Computed values

| formula | space group | method | remark | formation enthalpy [eV atom⁻¹] | observed |
|---|---|---|---|---|---|
| VSnSe4 | P-3m1 | DFT-LDA | doubtful: it includes the strain energy of another functional's geometry | -0.42 | - |
| NbReS4 | P-6m2 | DFT-LDA | doubtful: it includes the strain energy of another functional's geometry | -0.88 | - |
| rhombohedral GaAlAsSb | R3m, #160 | MS2 | doubtful: it includes the strain energy of another functional's geometry | -0.26 | - |
| trigonal In₃Ga₃P₅As | P3m1, #156 | PET-MAD-S 1.6 (machine-learned potential) | - | -0.40 | - |
| orthorhombic LiGe₂N₃ | Cmc2₁, #36 | DFT-LDA | - | -0.75 | - |
| monoclinic SnGe₇Si₄ | Cm, #8 | DFT (PBE) | - | 0.06 | - |
| orthorhombic Hf₂SiGeO₈ | Pmmm, #47 | MACE-MPA-0 (machine-learned potential) | - | -2.83 | - |
| cubic CaB₆ | Pm3̄m, #221 | MACE-MPA-0 (machine-learned potential) | - | -0.42 | formation enthalpy -28.6 kcal/mol (298 K) |
| Fe3Co4 | R-3m | PET-OMat-S (machine-learned potential) | - | 0.05 | - |
| hexagonal MgO | P6₃mc, #186 | TPSS | - | -2.68 | MgO (Fm-3m): formation enthalpy -601.7 kJ/mol (298 K, Kubaschewski thermochemical tables) |
| cubic Co₂Mg₁₁ | I4̄3m, #217 | DFT (PBEsol) | - | 0.06 | - |
| tetragonal Ga₂AsBi | P4̄m2, #115 | r2SCAN+D3(BJ) | doubtful: it includes the strain energy of another functional's geometry | -0.15 | - |